Calculated properties

| Crystal | Space group | Method | Remark | Highest zone-center phonon frequency [cm⁻¹] | experiment |
|---|---|---|---|---|---|
| KLiSiF6 | P312 | r2SCAN | without LO-TO splitting | 749 | - |
| magnesium thiocyanate | C2/m | r2SCAN | without LO-TO splitting | 2190 | - |
| paraelectric LiNbO3 | R-3c | HSE06 | without LO-TO splitting | 907 | LiNbO3 (R-3): highest zone-centre phonon = 738 cm⁻¹ (powder, Raman scattering) |
| tellurium dioxide | P-421m | r²SCAN+rVV10 | without LO-TO splitting | 787 | TeO2 (P41212): highest zone-centre phonon = 786 cm⁻¹ (at 85 K, by Raman scattering, on a single crystal) |
| KDyTi2O6 | Pmc21 | r2SCAN | without LO-TO splitting | 826 | - |
| ordered Sn0.5Ge0.5Te | P21/m | r²SCAN+rVV10 | without LO-TO splitting | 175 | - |
| Ra2PbF6 | Imm2 | HSE06 | without LO-TO splitting | 303 | - |
| cryolite-type Na3LuF6 | P21/c | r2SCAN | without LO-TO splitting | 492 | - |